compound, space group, system, expt., method, remark, result
antiperovskite Li₃OF, -, -, -, SevenNet-0 (machine-learned potential), without LO-TO splitting, top zone-centre optical mode 753 cm-1
B20 CoSi, -, +0.8% equibiaxial strain in (111), -, GFN1-xTB (tight binding), -, volume 11.6 A^3/atom
HfGeO4, Cmmm, -, HfGeO4 (I41/a): volume 10.34 Å³/atom (diffraction), PBE, -, volume 11.3 A^3/atom
Zr3HfO8, P-4m2, -2% biaxial strain in the (001) plane, -, HSE06@PBE, -, theoretical bandgap 6.28 eV
hcp Rh, -, -, Rh (Fm-3m): volume 13.75 Å³/atom (diffraction), LDA, -, volume 13.3 A^3/atom
MgZnTe₂, "P3m1, trigonal", +1.5% equibiaxial strain in (112̄0), -, PBEsol, doubtful, "relative permittivity ε_r (electronic contribution, averaged over directions) 7.260; directionally averaged long-wavelength refractive index 2.695"
Ti₃Co₃Ge₂Si, "P6̄2m, hexagonal", -4.5% equibiaxial strain in (0001), -, LDA, -, DOS within ~0.2 eV of E_F 0.586 states/eV per atom; maximum atom-resolved spin moment 0.000 μ_B
HfSnS₂Se₂, -, "sheet, uniaxial Δa/a_0 = +1.5% at fixed transverse dimensions, with a the shortest lattice vector", -, PBEsol, -, theoretical bandgap 0.00 eV
Sc₂Se₂Te, "R3m, rhombohedral", -1% equibiaxial strain in (0001), -, PBE+D3(BJ), -, frequency of the lowest Γ-point optical mode (negative values denote imaginary frequencies) 63.55 cm-1
CsCl-type CuZr, -, -, -, r²SCAN, doubtful: it includes the strain energy of another functional's geometry, formation enthalpy -0.09 eV per atom
Sr₂FeO₂Br₂, "I4/mmm, tetragonal", -, -, LDA, -, DOS within ~0.2 eV of E_F 0.363 states/eV per atom; DOS spin polarization near E_F -79.56 %; maximum atom-resolved spin moment 3.177 μ_B
LiAuSb, "F4̄3m, cubic", uniaxially strained by +3% along [110], -, PET-MAD-S 1.6 (machine-learned potential), -, volume 21.6 A^3/atom
InGaTe₂, "I222, orthorhombic", -, -, PBE0@PBE, "doubtful: the step to a band edge, which was taken from another method's bands, may not hold here", theoretical bandgap 1.08 eV
Sr₂RuTaO₆, "P4/mmm, tetragonal", +1.6% equibiaxial strain in (001), -, PBEsol, -, net magnetization 0.10 Bohr magnetons per atom
H2O, P42nm, +2.4% uniaxial strain along [001], "unstrained H2O (ice, P63/mmc): optical gap 7.4 eV (ultraviolet absorption edge)", LDA, -, theoretical min. direct gap 5.796 eV
Na₂InScF₆, "Fm3̄m, cubic", -, -, PBEsol, -, volume 17.9 A^3/atom